Simulation summary

Formula  Symmetry  Case  Method  Remark  Result  experimental value
Zn$_2$PI  -  freestanding sheet, two monolayers in the same orientation, iodine above iodine  PBE+D3  doubtful  E$_{vac}$ − E$_{CBM}$ 3.71 eV  -
TaVC$_2$  P$\bar{6}$m2  -  SevenNet-l3i5 (machine-learned potential)  -  V/N 10.5 Å3/atom  -
zinc-blende AlAs  F$\bar{4}$3m  -  PBE+D3(BJ)  -  V/N 22.8 Å3/atom  volume = 22.67 Å³/atom (diffraction)
NaAgCl$_2$  Pmmm  superlattice with a 3 + 3 repeat  r2SCAN meta-GGA  -  CBM effective mass 0.38 mₑ  -
HfTiCN  Pm  superlattice with a 2 + 2 repeat  DFT-LDA  -  density of states within about 0.4 eV of the Fermi energy 0.325 states/eV per atom  -
MoSe$_2$  -  freestanding sheet  r²SCAN+rVV10  -  VBM depth below vacuum 5.53 eV  -
ZnCdC$_2$O$_6$  R$\bar{3}$  superlattice with a 1 + 1 repeat  DFT (PBEsol)  -  calculated band gap E$_g$ 3.25 eV  -
InGaSe2  -  sheet, two layers, turned 180°, Se over a hollow  HSE06 hybrid DFT  doubtful: it includes the strain energy of another functional's geometry  interlayer binding energy E$_b$ of the two sheets -0.055 J m-2  -